Computed values

ilmenite nickel titanate (#148) by r2SCAN+rVV10 -> volume 9.9 Å³/atom; vs measured: volume 10.08 Å³/atom (diffraction)
LiB$_{6}$C (#38) by r²SCAN -> volume 7.4 Å³/atom